{"compound": "Sc3InN4", "space_group": "P21/m", "system": "-1.5% [100] uniaxial strain", "method": "r²SCAN", "hole effective mass m_h* harmonically averaged over directions [m_0]": 0.537, "E_strained − E_unstrained [meV/atom]": 3.093, "uniaxial stress (+ tensile, − compressive) [GPa]": -5.375}
{"compound": "Pb2SbVO6", "space_group": "Pmm2", "method": "HSE06", "maximum site-projected spin moment [μ_B]": 1.271}
{"compound": "Li2BiNbO6", "space_group": "R3", "system": "+1.5% uniaxial strain along [0001], other dimensions held", "method": "PBEsol", "average electron effective mass [m_0]": 0.74}
{"compound": "TaNbO5", "space_group": "I4mm", "method": "r2SCAN+rVV10", "remark": "doubtful: it includes the strain energy of another functional's geometry", "E_f [eV/atom]": -2.75}
{"compound": "BaSrHf2O6", "space_group": "Cmmm", "method": "r²SCAN", "average electron effective mass [m_0]": 0.50}
{"compound": "AgAuNi4Sn4", "space_group": "Pm", "system": "+1.2% [010] uniaxial strain", "method": "LDA", "a [Å]": 5.226, "cell parameter along the b axis [Å]": 4.264, "c [Å]": 7.269, "ρ_calc [g cm⁻³]": 10.40, "mean NN distance [Å]": 2.542, "shortest Ni nearest-neighbour distance [Å]": 2.461}
{"compound": "ScNi6AsP3", "space_group": "P-6m2", "system": "-1.2% [0001] uniaxial strain", "method": "WC", "average DOS within approximately ±0.4 eV of the Fermi level [states/eV per atom]": 0.540, "E_strained − E_unstrained [meV/atom]": 0.894, "uniaxial stress (+ tensile, − compressive) [GPa]": -1.804}
{"compound": "MgCdZn2O4", "space_group": "P3m1", "system": "+1.5% [11-20] uniaxial strain", "method": "PBEsol", "average transverse strain [%]": -0.549}
{"compound": "AlFeP2S6", "system": "sheet", "method": "PBEsol", "maximum site-projected spin moment [μ_B]": 2.732}
{"compound": "HfTiCu2Ge2", "space_group": "I4mm", "system": "(110)-plane biaxial strain: +3.6%", "method": "PBEsol", "a [Å]": 3.729, "c [Å]": 13.70, "ρ_calc [g cm⁻³]": 8.707, "mean NN distance [Å]": 2.587, "shortest Cu nearest-neighbour distance [Å]": 2.556, "maximum distance from Cu to its first-shell neighbors [Å]": 3.017}
{"compound": "Ge2ZrTiO8", "space_group": "Pmm2", "method": "PBE", "remark": "doubtful: it includes the strain energy of another functional's geometry", "E_f [eV/atom]": -2.17}
{"compound": "K2MgF2Cl2", "space_group": "I4/mmm", "method": "vdW-DF2", "hole effective mass m_h* harmonically averaged over directions [m_0]": 1.855}
{"compound": "LiAgF4", "space_group": "P21/c", "method": "PBEsol", "remark": "doubtful", "hole effective mass m_h* harmonically averaged over directions [m_0]": 4.386}
{"compound": "Pt3PdGe2Si2", "space_group": "Pm", "method": "LDA", "average volume per atom [Å3/atom]": 15.3}
{"compound": "TiTaAl2", "space_group": "P4/mmm", "method": "PET-OMat-S (machine-learned potential)", "bulk modulus B_0 [GPa]": 129}
{"compound": "tungsten disulfide", "system": "freestanding sheet", "method": "rev-vdW-DF2", "E_vac − E_VBM [eV]": 5.91}
{"compound": "zirconium silicate", "space_group": "R-3m", "expt.": "ZrSiO4 (I41/amd): volume 10.97 Å³/atom (diffraction)", "method": "rigid-ion Morse (force field)", "average volume per atom [Å3/atom]": 9.7}
{"compound": "Ag9CuIn2Sn4", "space_group": "Cm", "method": "LAK", "average volume per atom [Å3/atom]": 21.6}
{"compound": "PtNiAu2", "space_group": "P2/m", "method": "PBEsol", "average volume per atom [Å3/atom]": 14.9}
{"compound": "Mg2Zn2STe3", "space_group": "Pmm2", "method": "r²SCAN", "ρ_calc [g cm⁻³]": 4.356, "mean NN distance [Å]": 2.549, "a [Å]": 4.288, "cell parameter along the b axis [Å]": 8.687, "c [Å]": 6.080, "mean bond length between the Zn site and its 4 nearest neighbours [Å]": 2.599}
{"compound": "Mg14CuMnO16", "space_group": "P4/mmm", "method": "r²SCAN", "remark": "doubtful", "magnetic moment per atom [μB per atom]": 0.16}
{"compound": "rock-salt titanium carbide", "expt.": "volume 10.13 Å³/atom (diffraction)", "method": "PET-OMat-S (machine-learned potential)", "average volume per atom [Å3/atom]": 10.2}
{"compound": "actinium", "space_group": "Fm-3m", "method": "rSCAN", "average volume per atom [Å3/atom]": 46.3}
{"compound": "Fe3PtNi8", "space_group": "C2/m", "method": "r²SCAN", "calculated VBM–CBM gap [eV]": 0.00}